DFT results

At the PBE+U level, pyrite-type NiSe2 (space group Pa-3) shows a mean atomic volume of 19.6 Å3/atom. Measurements on it find a volume of 17.65 Å³/atom (diffraction).